ZrTiO4 in Pc by DFT-HSE06 => theoretical band gap 4.63 eV [measured: ZrTiO4 (alloy, Pbcn): band gap 3.65 eV (diffuse reflectance at room temperature)]